First-principles data

According to mBEEF, the (110) facet of cubic NbNiSn (F-43m) (12.6 Å slab) has a density of states N(E) averaged over approximately EF ± 0.2 eV of 0.623 states/eV per atom.

According to HSE, tetragonal Pd3Ti (I4/mmm) (remark: doubtful: it includes the strain energy of another functional's geometry) has a ΔEf of -0.7 eV per atom. As measured, Pd3Ti (P63/mmc) has a formation enthalpy of -260 kJ/mol (powder, direct synthesis calorimetry).

According to HSE, the (001) facet of monoclinic Nb10Ti (C2/m) (12.3 Å slab) (remark: doubtful: it includes the strain energy of another functional's geometry) has a surface energy of 2.6 J m⁻².

According to BEEF-vdW, triclinic AuMg8Rh2 (P-1) has a density of states N(E) averaged over approximately EF ± 0.4 eV of 0.360 states/eV per atom.

According to HSE12s, a neutral Sc vacancy in cubic Mg2ScZn (F-43m) (supercell size: 32 atoms) has a density of states N(E) averaged over approximately EF ± 0.4 eV of 0.388 states/eV per atom.

According to HSE, the (110) facet of tetragonal AgScY2 (P4/mmm) (4.9 Å slab) (remark: doubtful: it includes the strain energy of another functional's geometry) has a surface energy of 0.9 J m⁻².

At the HSE level, the (110) facet of tetragonal CuRu4Zr5 (P4/mmm) (4.6 Å slab) shows a density of states N(E) averaged over approximately EF ± 0.2 eV of 0.575 states/eV per atom.

According to r2SCAN+SOC, hexagonal Al3CuLa2 (P6_3/mmc) has a density of states N(E) averaged over approximately EF ± 0.4 eV of 0.510 states/eV per atom.

At the r²SCAN level, the (110) facet of cubic CoMn2V (Fm-3m) (6.0 Å slab) (remark: doubtful) shows an average nearest-neighbor distance of 2.505 Å, a height difference between the highest and lowest nuclei in the film of 4.404 Å and a minimum nearest-neighbour distance of 2.476 Å.

At the r²SCAN level, the (010) facet of monoclinic CMn2ScSi2Y (Cm) (7.4 Å slab) shows a density of states N(E) averaged over approximately EF ± 0.2 eV of 0.552 states/eV per atom, a spin polarization P close to the Fermi level of -8.47 % and a maximum spin magnetic moment on a single atom of 2.907 μB.

At the r²SCAN level, the (110) surface of Hf3TaFe4 (P4/mmm) (8.7 Å film) shows a density of states N(E) averaged over approximately EF ± 0.2 eV of 0.663 states/eV per atom, a spin polarization P close to the Fermi level of -22.40 % and a maximum spin magnetic moment on a single atom of 2.321 μB.

According to HSE, a F dopant on an O site (site 2 of 3) in monoclinic AgInO8Se2 (C2/m) (site fraction 1/32) has a ΔE_sub of 0.0 eV.

According to HSE, a neutral Cr-on-Ti antisite (site 4 of 4) in trigonal C3Cr2N3Ti4 (P3m1) (48-site supercell, all Δμ = 0 relative to the elemental phases) (remark: doubtful: it includes the strain energy of another functional's geometry) has an energy of formation of 3.2 eV.

At the optPBE-vdW level, the (110) facet of tetragonal Ni5Pt (P4/mmm) (5.5 Å slab) shows a density of states N(E) averaged over approximately EF ± 0.2 eV of 1.761 states/eV per atom, a spin polarization P close to the Fermi level of -60.38 % and a maximum spin magnetic moment on a single atom of 0.720 μB.

At the HSE level, the (100) facet of monoclinic AsIn3P2 (C2) (12.6 Å slab) shows an ionization energy of 5.5 eV.

At the LDA level, the (010) facet of orthorhombic lithium aluminum selenide (Pna2_1) (16.5 Å slab) shows an ionization energy of 6.4 eV.